First-principles data

compound; symmetry; case; theory; computed band gap [eV]; experimental value
Fe7Co; I4/mmm; -; HSE12s; 0.00; -
dreyerite (BVO); -; -; LAK; 3.20; -
Ge2Bi2Te5; -; two-dimensional (2D) nanosheet; TASK; 1.14; -
ScAl6BN8; P3m1; -; HSE06; 4.00; -
SrCaPd2CuGe3; P1; -1% uniaxial strain along [001]; HSE06; 0.00; -
CsSnSbBr6; P312; -; vdW-DF3-opt1; 2.44; -
tungsten diselenide; P-6m2; under an applied pressure of 4 GPa; DD-r2SCANH; 1.64; WSe2 (P-6m2): optical gap 1.74 eV (film, 1 layer, 0 K, photoluminescence of the neutral exciton)
Cd5Se2Te3; Immm; -; HSE06; 0.00; CdSe0.4Te0.6 (alloy): band gap 1.32 eV (minimum of gap versus composition)
CaIrCoSi2; F222; I-4m2 ordering; PBEsol+DMFT; 0.00; -
CdZnTe2; P-4m2; +1% [110] uniaxial strain; HSE06; 1.72; -
SbNS2Cl6; Immm; -; SOGGA11-X; 4.74; -
Lu2Pt3PdGa2; P3m1; -; r2SCAN+SOC; 0.00; -
HfPtSe2Te2; P-3m1; -; v2-sregTM; 0.00; -
Ti6CoZn; I4/mmm; -; HSE06; 0.00; -
copper zinc tin sulfide; Ama2; -; r²SCAN; 0.00; -
VNi2Te6; C2/m; -; HSE12s; 0.00; -
rock salt cadmium telluride; Fm-3m; (111) in-plane biaxial strain of -1.5%; GGA-PBEsol; 0.00; unstrained CdTe (cubic, F-43m): band gap 1.45 eV
MgPb3TeS2Se; P1; -; mBEEF; 1.02; -
TaMnIr2; P4/mmm; spin-parallel state; LDA; 0.00; -
SiGe5N8; Pm; +5.4% shear strain between [001] and [010]; HSE06; 4.20; -
Au4AgSn; Cmmm; -; HSE06; 0.00; -
Ir2CoPdSi2; P3m1; -; HSEsol; 0.00; -
Ba2ZnSeO6; Fm-3m; +1.2% [001] uniaxial strain; HSE06; 1.37; -
RuNiPtIn; F-43m; -; LDA; 0.00; -
C4H11NO2; P2_1/c; under an applied pressure of 3 GPa; DD-r2SCANH; 9.27; -
NbGeO4; I-4; -; GGA-PBEsol; 0.00; -
Bi2Ge2O7; Fd-3m; -; DD-r2SCANH; 4.26; -
V2Re2STe7; P3m1; -; TASK; 0.00; -
In2Au2Al3Sb7; R3m; -; GGA-PBEsol; 0.00; -
Ag4CuAuBi2Te8; I-4m2; -; HSE06; 0.00; -
Ti4C2TeSe; P-6m2; -; r2SCAN+rVV10; 0.00; -
MgZn2SSe2; Imm2; -; B3PW91; 3.12; -